First-principles data

α-carbon monoxide, ε = -3.6% along [001], all other strain components zero by HSE06+D3 -> strong optical absorption onset E_onset at 10 μm⁻¹ 7.934 eV, reflectivity at 589 nm 2.271 %, refractive index n (λ = 589 nm) 1.355, extinction coefficient at 589 nm 0.000, refractive index n (λ = 193 nm) 1.476, extinction coefficient at 193 nm 0.000; vs experimental value: CO (P213): refractive index 1.3 (film, at 632.8 nm, 20 K, laser interferometry)
Al2GeS [I-42d, no. 122], at 2 GPa by mBJ -> strong optical absorption onset E_onset at 10 μm⁻¹ 2.640 eV, reflectivity at 589 nm 29.87 %, refractive index n (λ = 589 nm) 3.410, extinction coefficient at 589 nm 0.019, refractive index n (λ = 193 nm) 1.437, extinction coefficient at 193 nm 2.074
Na3CrH6 [C2/m, no. 12], -1.5% isotropic strain within the (001) plane by B3LYP -> strong optical absorption onset E_onset at 10 μm⁻¹ 6.005 eV, reflectivity at 589 nm 7.188 %, refractive index n (λ = 589 nm) 1.733, extinction coefficient at 589 nm 0.000, refractive index n (λ = 193 nm) 2.460, extinction coefficient at 193 nm 0.794
IrBO3 [R-3c, no. 167] by MGGAC -> strong optical absorption onset E_onset at 10 μm⁻¹ 3.259 eV, reflectivity at 589 nm 16.24 %, refractive index n (λ = 589 nm) 2.350, extinction coefficient at 589 nm 0.000, refractive index n (λ = 193 nm) 2.499, extinction coefficient at 193 nm 0.323
SbNO2F6 [Cmmm, no. 65] by HSE06+D3 -> strong optical absorption onset E_onset at 10 μm⁻¹ 8.368 eV, reflectivity at 589 nm 3.152 %, refractive index n (λ = 589 nm) 1.432, extinction coefficient at 589 nm 0.000, refractive index n (λ = 193 nm) 1.610, extinction coefficient at 193 nm 0.022
LaSc3O6 [R-3] by r2SCAN0 -> strong optical absorption onset E_onset at 10 μm⁻¹ 7.031 eV, reflectivity at 589 nm 9.559 %, refractive index n (λ = 589 nm) 1.895, extinction coefficient at 589 nm 0.000, refractive index n (λ = 193 nm) 2.307, extinction coefficient at 193 nm 0.000
Hg2Cd6S7Se [P3m1, no. 156], at the lattice parameters of Pb2Cd6S7Se by DFT (PBEsol) -> strong optical absorption onset E_onset at 10 μm⁻¹ 2.126 eV, reflectivity at 589 nm 23.92 %, refractive index n (λ = 589 nm) 2.830, extinction coefficient at 589 nm 0.458, refractive index n (λ = 193 nm) 2.103, extinction coefficient at 193 nm 1.983
ZnSeO4 (zinc selenate) [I41/a, no. 88], ε = +1.5% along [100], all other strain components zero by r2SCAN+D3(BJ) -> strong optical absorption onset E_onset at 10 μm⁻¹ 4.340 eV, reflectivity at 589 nm 11.12 %, refractive index n (λ = 589 nm) 2.001, extinction coefficient at 589 nm 0.000, refractive index n (λ = 193 nm) 1.978, extinction coefficient at 193 nm 0.536
Mg5HgS4Se2 [P3m1, no. 156], -4.5% (11-20) biaxial strain, out-of-plane dimension fixed by DFT (r2SCAN) -> strong optical absorption onset E_onset at 10 μm⁻¹ 3.850 eV, reflectivity at 589 nm 17.06 %, refractive index n (λ = 589 nm) 2.380, extinction coefficient at 589 nm 0.234, refractive index n (λ = 193 nm) 3.031, extinction coefficient at 193 nm 1.387
Sc4In3N7 [I4/mmm, no. 139] by DFT (PBEsol) -> strong optical absorption onset E_onset at 10 μm⁻¹ 2.538 eV, reflectivity at 589 nm 30.51 %, refractive index n (λ = 589 nm) 3.416, extinction coefficient at 589 nm 0.404, refractive index n (λ = 193 nm) 2.704, extinction coefficient at 193 nm 1.837
Al6NP4As [P3m1, no. 156], at 4 GPa by hybrid DFT (HSE06) -> strong optical absorption onset E_onset at 10 μm⁻¹ 4.253 eV, reflectivity at 589 nm 22.50 %, refractive index n (λ = 589 nm) 2.804, extinction coefficient at 589 nm 0.043, refractive index n (λ = 193 nm) 2.457, extinction coefficient at 193 nm 3.105
Lu2Ge2O5 [P-3m1, no. 164] by DFT (LDA) -> strong optical absorption onset E_onset at 10 μm⁻¹ 2.241 eV, reflectivity at 589 nm 25.31 %, refractive index n (λ = 589 nm) 2.969, extinction coefficient at 589 nm 0.386, refractive index n (λ = 193 nm) 2.063, extinction coefficient at 193 nm 1.496
AlSeCl [Pmmn, no. 59] by rev-vdW-DF2 -> strong optical absorption onset E_onset at 10 μm⁻¹ 3.232 eV, reflectivity at 589 nm 20.75 %, refractive index n (λ = 589 nm) 2.673, extinction coefficient at 589 nm 0.036, refractive index n (λ = 193 nm) 2.349, extinction coefficient at 193 nm 1.392
SiC (silicon carbide) [P3m1, no. 156], +2.25% [11-20]/[0001] shear strain by DFT (PBEsol) -> strong optical absorption onset E_onset at 10 μm⁻¹ 4.484 eV, reflectivity at 589 nm 23.02 %, refractive index n (λ = 589 nm) 2.844, extinction coefficient at 589 nm 0.000, refractive index n (λ = 193 nm) 4.030, extinction coefficient at 193 nm 2.087; vs experimental value: unstrained SiC (P63mc): refractive index 2.68 (single crystal, single value for birefringent crystal)
K2LaYO4 [P2/m, no. 10] by SCAN+rVV10 -> strong optical absorption onset E_onset at 10 μm⁻¹ 4.825 eV, reflectivity at 589 nm 10.03 %, refractive index n (λ = 589 nm) 1.927, extinction coefficient at 589 nm 0.000, refractive index n (λ = 193 nm) 2.261, extinction coefficient at 193 nm 0.613
Ag2HgSnS2Se2 [Fmm2, no. 42] by r2SCAN+D3(BJ) -> strong optical absorption onset E_onset at 10 μm⁻¹ 1.557 eV, reflectivity at 589 nm 25.17 %, refractive index n (λ = 589 nm) 2.776, refractive index n (λ = 193 nm) 2.101, extinction coefficient at 193 nm 1.674
AuCl3 (gold trichloride) [P21/c, no. 14], +0.75% isotropic strain within the (001) plane by rMS-RPBEl -> strong optical absorption onset E_onset at 10 μm⁻¹ 1.981 eV, reflectivity at 589 nm 26.52 %, refractive index n (λ = 589 nm) 2.900, extinction coefficient at 589 nm 0.760, refractive index n (λ = 193 nm) 1.649, extinction coefficient at 193 nm 0.478
NaZrPO5 [C2/c, no. 15] by DFT (PBEsol) -> strong optical absorption onset E_onset at 10 μm⁻¹ 4.667 eV, reflectivity at 589 nm 9.969 %, refractive index n (λ = 589 nm) 1.923, extinction coefficient at 589 nm 0.000, refractive index n (λ = 193 nm) 1.662, extinction coefficient at 193 nm 0.657
Li8SnGeO8 [Amm2, no. 38], +3% [010]/[001] shear strain by GW (G0W0@r2SCAN) -> strong optical absorption onset E_onset at 10 μm⁻¹ 6.361 eV, reflectivity at 589 nm 5.950 %, refractive index n (λ = 589 nm) 1.645, extinction coefficient at 589 nm 0.000, refractive index n (λ = 193 nm) 1.994, extinction coefficient at 193 nm 0.171
InNbP2O8 [C2/m, no. 12], at 6 GPa by Hartree-Fock -> strong optical absorption onset E_onset at 10 μm⁻¹ 7.959 eV, reflectivity at 589 nm 6.931 %, refractive index n (λ = 589 nm) 1.715, extinction coefficient at 589 nm 0.000, refractive index n (λ = 193 nm) 1.905, extinction coefficient at 193 nm 0.000
NaCuSe [Cmme, no. 67], +1% isotropic strain within the (001) plane by DFT (PBEsol) -> strong optical absorption onset E_onset at 10 μm⁻¹ 2.806 eV, reflectivity at 589 nm 21.83 %, refractive index n (λ = 589 nm) 2.754, extinction coefficient at 589 nm 0.013, refractive index n (λ = 193 nm) 1.432, extinction coefficient at 193 nm 1.424
K2SBr3F3 [Fmm2, no. 42] by DFT (r2SCAN) -> strong optical absorption onset E_onset at 10 μm⁻¹ 1.985 eV, reflectivity at 589 nm 30.80 %, refractive index n (λ = 589 nm) 3.009, extinction coefficient at 589 nm 1.150, refractive index n (λ = 193 nm) 1.709, extinction coefficient at 193 nm 0.365
Cs2HfBr5I [I4mm, no. 107] by rev-vdW-DF2 -> strong optical absorption onset E_onset at 10 μm⁻¹ 2.969 eV, reflectivity at 589 nm 14.64 %, refractive index n (λ = 589 nm) 2.240, extinction coefficient at 589 nm 0.000, refractive index n (λ = 193 nm) 2.353, extinction coefficient at 193 nm 0.885
Ga2SeSTe [Cc, no. 9], +1.5% [010]/[001] shear strain by B1WC -> strong optical absorption onset E_onset at 10 μm⁻¹ 3.193 eV, reflectivity at 589 nm 20.93 %, refractive index n (λ = 589 nm) 2.687, extinction coefficient at 589 nm 0.000, refractive index n (λ = 193 nm) 2.345, extinction coefficient at 193 nm 2.120
CuNbO3 [P21/c], +2% biaxial strain in the (001) plane by HSE12s -> strong optical absorption onset E_onset at 10 μm⁻¹ 2.512 eV, reflectivity at 589 nm 25.46 %, refractive index n (λ = 589 nm) 3.037, extinction coefficient at 589 nm 0.001, refractive index n (λ = 193 nm) 2.704, extinction coefficient at 193 nm 1.097
NaLi2AcP2 [P-3m1, no. 164], uniaxial [0001] strain of +0.8% by HSE12 -> strong optical absorption onset E_onset at 10 μm⁻¹ 2.306 eV, reflectivity at 589 nm 30.42 %, refractive index n (λ = 589 nm) 3.456, extinction coefficient at 589 nm 0.117, refractive index n (λ = 193 nm) 2.277, extinction coefficient at 193 nm 2.537
MgGa2Te4 [P-42m] by hybrid DFT (HSE06) -> strong optical absorption onset E_onset at 10 μm⁻¹ 2.475 eV, reflectivity at 589 nm 27.37 %, refractive index n (λ = 589 nm) 3.174, extinction coefficient at 589 nm 0.239, refractive index n (λ = 193 nm) 1.923, extinction coefficient at 193 nm 2.429
AgH2OCl [Pmma, no. 51], +2% isotropic strain within the (001) plane by MGGAC -> strong optical absorption onset E_onset at 10 μm⁻¹ 4.735 eV, reflectivity at 589 nm 8.059 %, refractive index n (λ = 589 nm) 1.793, extinction coefficient at 589 nm 0.000, refractive index n (λ = 193 nm) 1.931, extinction coefficient at 193 nm 0.496
Ba2Li2STeF2 [P4mm, no. 99] by B3LYP -> strong optical absorption onset E_onset at 10 μm⁻¹ 5.119 eV, reflectivity at 589 nm 11.70 %, refractive index n (λ = 589 nm) 2.040, extinction coefficient at 589 nm 0.000, refractive index n (λ = 193 nm) 2.342, extinction coefficient at 193 nm 1.517
LaSO [Cmce, no. 64] by DFT (PBEsol) -> strong optical absorption onset E_onset at 10 μm⁻¹ 3.212 eV, reflectivity at 589 nm 22.29 %, refractive index n (λ = 589 nm) 2.788, extinction coefficient at 589 nm 0.058, refractive index n (λ = 193 nm) 2.482, extinction coefficient at 193 nm 1.384
Y2VAsO8 [I-4, no. 82] by DFT (PBEsol) -> strong optical absorption onset E_onset at 10 μm⁻¹ 3.204 eV, reflectivity at 589 nm 16.85 %, refractive index n (λ = 589 nm) 2.393, extinction coefficient at 589 nm 0.000, refractive index n (λ = 193 nm) 2.500, extinction coefficient at 193 nm 0.857
Sr3ZnO4 [Amm2, no. 38] by DFT (r2SCAN) -> strong optical absorption onset E_onset at 10 μm⁻¹ 3.428 eV, reflectivity at 589 nm 10.91 %, refractive index n (λ = 589 nm) 1.986, extinction coefficient at 589 nm 0.002, refractive index n (λ = 193 nm) 2.015, extinction coefficient at 193 nm 0.877